W<sub>2</sub>Se<sub>3</sub>S, freestanding sheet, +1% uniaxial strain along a shortest lattice vector
functional: PET-OMat-S (machine-learned potential)
energy relative to the unstrained cell: 1.034 meV/atom
uniaxial stress, positive in tension: 1.057 N/m

In3GaSe4 [Pm]
functional: LDA
remark: doubtful: the gap is so narrow that the bands may be inverted
hole mass (harmonic mean over directions): 0.083 m_e

VCoSi [#62], -0.5% biaxial strain in the (001) plane
functional: GGA-PBE
lattice constant a: 5.927 Å
lattice constant b: 3.534 Å
lattice constant c: 6.852 Å
density: 6.384 g/cm³
mean distance to the nearest neighbour: 2.329 Å
shortest distance from Co to its first shell of neighbours: 2.241 Å
observed: VCoSi (Pnma): a = 5.954, b = 3.596, c = 6.856 Å (293 K, diffraction, on the paper's own axes)

cubic Y<sub>2</sub>O<sub>3</sub> [#206], -1.2% biaxial strain in the (001) plane
functional: GGA-PBEsol
remark: doubtful
hole mass (harmonic mean over directions): 3.939 m_e